We ran MACE-MPA-0 (machine-learned potential) on monoclinic Zn₅MgS₂Se₄ [Cm] and found that its atomic volume is 23.1 Å³ per atom.

We ran rVV10 on FeSi2 [P4/mmm] (-2% uniaxial strain along [001]) and found that its atomic volume is 12.6 Å³ per atom. Experiment gives unstrained FeSi2 (P4/mmm) a volume of 12.47 Å³/atom (diffraction).